compound  symmetry  system  method  volume per atom [A^3/atom]  measured
SrCaZrTiO6  P4/n  -2.4% uniaxial strain along [110]  rigid-ion Morse (force field)  12.5  -
GeS (germanium monosulfide)  R3m, No. 160  +2% uniaxial deformation along [0001]  PBE  21.3  unstrained GeS (Pnma): volume 20.54 Å³/atom (diffraction)